Calculated properties

Task: estimate the HSE06 result for ZnGa$_{2}$O$_{4}$ spinel.
Answer: bulk modulus 196 GPa
Measurements on ZnGa2O4 (Fd-3m) find a bulk modulus of 233 GPa (spinel).

Task: estimate the PET-OMATPES (a learned potential that was trained on r²SCAN), at its own relaxed structure and not DFT's result for tetragonal LuAg$_{2}$ (I4/mmm, #139).
Answer: V/N 20.0 Å³ per atom

Task: estimate the PBE+D3 result for orthorhombic YNiAl$_{2}$ (Cmcm, #63).
Answer: V/N 17.2 Å³ per atom

Task: estimate the SCAN result for rhombohedral B$_{4}$C.
Answer: bulk modulus 238 GPa
When it is measured, the bulk modulus is 247 GPa.

Task: estimate the BLYP result for parascandolaite (KMgF$_{3}$).
Answer: orientation-averaged shear modulus G 41.2 GPa, isotropic modulus of elasticity E 102 GPa, Poisson coefficient ν in the isotropic approximation 0.238, elastic constant C$_{11}$ 116 GPa, elastic constant C$_{12}$ 39.4 GPa and elastic constant C$_{13}$ 39.4 GPa
Experiment gives it a shear modulus of 48.75 GPa (cubic perovskite, 293 K, Hill average of single-crystal elastic constants, ultrasonic pulse), a Poisson's ratio of 0.233 (perovskite, single crystal, 293 K, Hill average of single-crystal constants, ultrasonic pulse), a C11 of 138.5 GPa (298 K, ultrasonic pulse superposition) and a C12 of 44.1 GPa (298 K, ultrasonic pulse superposition).

Task: estimate the PBE result for alpha-Ti (P63/mmc).
Answer: longitudinal sound speed c$_{l}$ 6.20 km/s, transverse sound velocity v$_{t}$ 3.23 km/s and characteristic Debye temperature Θ 415 K
As measured, it has a longitudinal speed of sound of 6.13 km/s (293 K), a transverse speed of sound of 3.12 km/s (commercially pure) and a Debye temperature of 420 K (hcp, determined near 4 K).

Q: What does HSE06+D3 give for Ruddlesden–Popper Sr$_{3}$Ti$_{2}$O$_{7}$?
A: The calculated band gap is 3.53 eV.
Experiment gives it a band gap of 3.14 eV (powder, UV-visible diffuse reflectance).

Task: estimate the MS2 result for orthorhombic I (Cmce, #64).
Answer: V/N 44.8 Å³ per atom
In experiments on it, the volume is 41.15 Å³/atom (100 K, diffraction).

Q: What does vdW-DF3-opt2 give for CsCl-type TiFe?
A: The orientation-averaged shear modulus G is 99.9 GPa, the isotropic modulus of elasticity E is 258 GPa, the Poisson coefficient ν in the isotropic approximation is 0.290, the elastic constant C$_{11}$ is 405 GPa, the elastic constant C$_{12}$ is 105 GPa and the elastic constant C$_{13}$ is 105 GPa.
Experimentally, TiFe (Pm-3m) has a C11 of 310 GPa (B2 (CsCl type), ultrasonic resonance and velocity) and a C12 of 86 GPa (B2 (CsCl type), ultrasonic resonance and velocity).

Q: What does r²SCAN+rVV10 give for alpha-BiFeO$_{3}$?
A: The lattice parameter a is 5.559 Å and the c lattice constant is 13.735 Å.
Experimentally, BiFeO3 (R3c) has a = 5.56, c = 13.75 Å (rhombohedral perovskite, 298 K, X-ray diffraction).

Task: estimate the r²SCAN+D4 result for HT-lithium cobaltate.
Answer: maximum phonon frequency at Γ with the non-analytical term correction 691 1/cm

Q: What does PBE0 give for rock-salt NaF (Fm$\bar{3}$m, #225) (remark: without LO-TO splitting)?
A: The highest-frequency Γ mode without LO–TO splitting is 239 1/cm.
In experiments on it, the highest zone-centre phonon is 250.5 cm⁻¹.

Q: What does PBEsol give for chalcopyrite CdGeAs2 (I-42d)?
A: The orientation-averaged shear modulus G is 28.9 GPa, the isotropic modulus of elasticity E is 74.9 GPa, the Poisson coefficient ν in the isotropic approximation is 0.294, the elastic constant C$_{11}$ is 88.8 GPa, the elastic constant C$_{12}$ is 47.3 GPa and the elastic constant C$_{13}$ is 48.5 GPa.
In experiments on it, the shear modulus is 28 GPa, the Young's modulus is 76.2 GPa, the Poisson's ratio is 0.32, the C11 is 94.5 GPa (chalcopyrite, single crystal, 290 K, ultrasonic wave velocity), the C12 is 60.5 GPa (single crystal) and the C13 is 59.6 GPa (single crystal).

Q: What does HSE06 give for Ni3Sn-type LaAl3 (P63/mmc)?
A: The V/N is 22.3 Å³ per atom.

Task: estimate the AM05 result for L12 LuPt$_{3}$.
Answer: ΔH$_{f}$ -1.01 eV atom⁻¹

Task: estimate the rVV10 result for Ba3V2O8 (R-3m).
Answer: calculated band gap 3.61 eV
Experiment gives it a band gap of 3.57 eV (powder, UV-vis diffuse reflectance).

Q: What does LAK give for 1T-CrTe$_{2}$?
A: The longitudinal sound speed c$_{l}$ is 2.52 km/s, the transverse sound velocity v$_{t}$ is 1.17 km/s and the characteristic Debye temperature Θ is 121 K.

Task: estimate the r²SCAN+D3 result for tetragonal Be$_{4}$B (P4/nmm, #129).
Answer: lattice parameter a 3.324 Å and c lattice constant 6.948 Å
When it is measured, a = 3.38, c = 7.06 Å (295 K).

Task: estimate the r²SCAN+rVV10 result for half-Heusler HfNiSn (F$\bar{4}$3m, #216).
Answer: lattice parameter a 6.056 Å
Experiment gives it a = 6.084 Å (diffraction).

Task: estimate the HSEsol result for half-Heusler HfCoSb (F-43m).
Answer: ΔH$_{f}$ -0.68 eV atom⁻¹

Q: What does PBE+D3 give for tetragonal YB$_{4}$ (P4/mbm, #127)?
A: The lattice parameter a is 7.049 Å and the c lattice constant is 3.986 Å.
Measurements on it find a = 7.12, c = 4.04 Å (UB4 type).

Q: What does revPBE+D3 give for rock-salt CrN (Fm$\bar{3}$m, #225) (remark: in the listed cell's axes, as a mean over any domains of the calculated Pmmn structure)?
A: The elastic constant C$_{11}$ is 599 GPa, the elastic constant C$_{12}$ is 96.3 GPa, the elastic constant C$_{13}$ is 96.3 GPa, the elastic constant C$_{33}$ is 599 GPa, the elastic constant C$_{44}$ is 124 GPa and the elastic constant C$_{66}$ is 124 GPa.
In experiments on CrN (Fm-3m), the C11 is 540 GPa (film, X-ray diffraction strain analysis of a polycrystalline coating).

Task: estimate the HSE06 result for B1 MgO (single point on the r2SCAN geometry).
Answer: calculated band gap 6.54 eV
In experiments on it, the band gap is 7.8 eV (direct).

Task: estimate the vdW-DF-cx result for monoclinic Cu$_{2}$GeS$_{3}$.
Answer: orientation-averaged shear modulus G 33.2 GPa, isotropic modulus of elasticity E 87.7 GPa, Poisson coefficient ν in the isotropic approximation 0.321, elastic constant C$_{11}$ 138 GPa, elastic constant C$_{12}$ 58.3 GPa and elastic constant C$_{13}$ 49.8 GPa